Simulation summary

AgCaAs (P31m), neutral As-site vacancy (VAs) (next to 6 Ag and 3 Ca), 27-atom supercell, elemental reference states
functional: PBEsol
remark: doubtful: it includes the strain energy of another functional's geometry
formation energy: 2.35 eV

Ti3CN2 (Immm)
functional: LDA
DOS within ~0.2 eV of EF: 0.357 states/eV per atom

SnCuO2 (P4mm)
functional: rev-vdW-DF2
cell volume per atom: 16.0 Å³/atom

VSe2 (P-3m1), sheet, 2 layers
functional: PBE
DOS within ~0.2 eV of EF: 0.710 states/eV per atom
spin polarisation in the vicinity of the Fermi level: -7.22 %
largest atomic spin magnetic moment: 0.313 μB

AlScGa4As6 (Cm)
functional: HSE06
theoretical largest energy gap near the Fermi level: 1.428 eV
theoretical ε(lowest unoccupied) − ε(highest occupied): 1.428 eV

Ga5As4Sb (Cm), neutral antisite As on the Ga sublattice (AsGa) (site 5 of 5), 30-atom supercell, elemental reference states
functional: r2SCAN
remark: doubtful: it includes the strain energy of another functional's geometry
formation energy: 1.99 eV

(110) tetragonal InAgSe2 surface, 6.4 Å thick layer
functional: PBEsol+D3(BJ)-ATM
electron affinity: 4.39 eV

(11-20) CrNaSe2 surface (R-3m), 3.8 Å thick layer
functional: PBE
average distance from each atom to its closest neighbor: 2.542 Å
geometric slab thickness excluding atomic radii: 2.211 Å
shortest interatomic distance d_min: 2.414 Å

(110) zinc-blende GaAs surface (F-43m), 4.1 Å thick layer
functional: rSCAN
E_vac − E_VBM: 5.57 eV
experiment: ionisation energy = 5.47 eV ((110) face)

Pd3P2S8 (P-3m1), sheet, 2 layers
functional: PBE0@PBE
E_vac − E_VBM: 7.72 eV

TiSSe (P3m1)
functional: PBE+D3(BJ)
lattice parameter along the a axis: 3.418 Å
length of lattice vector c: 5.744 Å
mass density: 4.541 g/cc
average distance from each atom to its closest neighbor: 2.449 Å
average interlayer spacing: 5.744 Å

NiPdSi2 (Pmn21), neutral Si-site vacancy (VSi) (site 1 of 2), calculated in a cell of 32 atoms
functional: PBEsol
DOS within ~0.4 eV of EF: 0.274 states/eV per atom

(010) PdPtSi2 surface (Pmc21), 18.0 Å thick layer
functional: PET-MAD-S 1.6 (machine-learned potential)
surface energy σ: 2.03 J/m^2

BiSbTe3 (R3m), isolated sheet, 2 monolayers
functional: PBE+rVV10L
remark: doubtful
E_vac − E_VBM: 4.87 eV

SnSi7 (P3m1)
functional: LDA
DOS within ~0.4 eV of EF: 0.096 states/eV per atom

InRbS2 (I4/mcm), neutral S-site vacancy (VS), calculated in a cell of 32 atoms
functional: r2SCAN
theoretical largest energy gap near the Fermi level: 1.801 eV
theoretical ε(lowest unoccupied) − ε(highest occupied): 1.801 eV

(100) WTa surface (P2/m), 3.8 Å thick layer
functional: PBE
DOS within ~0.2 eV of EF: 1.071 states/eV per atom

Sn2GeN4 (P21/m)
functional: RPBE
remark: doubtful: it includes the strain energy of another functional's geometry
mixing enthalpy with respect to P63/m Sn3N4 and P63/m Ge3N4: 31.62 meV per atom

MnInO3 (P63/mmc)
functional: PBE
remark: not the ground state
DOS within ~0.4 eV of EF: 0.168 states/eV per atom
spin polarisation in the vicinity of the Fermi level: -3.14 %
largest atomic spin magnetic moment: 3.393 μB
experiment: MnInO3 (hexagonal manganite, P63cm): ordered moment = 3.25 μB (for Mn, 1.5 K, neutron powder diffraction)

(110) HfNF surface (F-43m), 12.7 Å thick layer
functional: PBEsol
theoretical energy gap: 3.18 eV

Ga3N2P (P3m1), Si substituting for Ga (site 3 of 6), 1 in 18
functional: r2SCAN
ΔE_sub: 0.01 eV

MoTaSe4 (P-6m2), As incorporated on the Se sublattice (AsSe) (next to 3 Mo), 1 of 16 replaced
functional: optB88-vdW
remark: doubtful: it includes the strain energy of another functional's geometry
ΔE_sub: 1.36 eV

Li3Sb (Fm-3m), neutral Sb-site vacancy (VSb), supercell size: 64 atoms, chemical potential limit: Li-rich
functional: PBEsol
remark: doubtful
formation energy: 0.72 eV

CsLaCdN2 (Cmc21), (100) surface, 3.7 Å film
functional: PBEsol
average distance from each atom to its closest neighbor: 2.254 Å
geometric slab thickness excluding atomic radii: 4.421 Å
shortest interatomic distance d_min: 2.042 Å

WReO6 (P4/mmm)
functional: PBE
remark: doubtful
DOS within ~0.4 eV of EF: 0.174 states/eV per atom

MoSeTe (P-3m1), sheet, 3 layers
functional: LDA
theoretical energy gap: 0.40 eV

VMn (Pm-3m), In incorporated on the vanadium sublattice (In_V), 1 of 16 replaced
functional: LDA
remark: doubtful: it includes the strain energy of another functional's geometry
ΔE_sub: 2.04 eV

(0001) 4H-Ag surface (P63/mmc), 16.3 Å thick layer
functional: PBE
DOS within ~0.2 eV of EF: 0.296 states/eV per atom

VO2(B) (C2/m), (001)-oriented surface, 6.2 Å thick layer
functional: r2SCAN
remark: doubtful: it includes the strain energy of another functional's geometry
surface energy σ: 0.69 J/m^2

TiZrHf2O8 (Pm), neutral interstitial Li atom (Li_i), calculated in a cell of 24 atoms
functional: PBE+U
remark: doubtful
theoretical largest energy gap near the Fermi level: 2.944 eV
theoretical ε(lowest unoccupied) − ε(highest occupied): 0.172 eV

MnSe (P-3m1), neutral Se-site vacancy (VSe), supercell size: 36 atoms, chemical potential limit: Se-rich
functional: PBEsol
formation energy: 3.14 eV

PbCsBr2Cl (P4/mmm)
functional: PW91
remark: doubtful: it includes the strain energy of another functional's geometry
mixing enthalpy with respect to Pm-3m CsPbCl3 and Pm-3m CsPbBr3: 1.791 meV per atom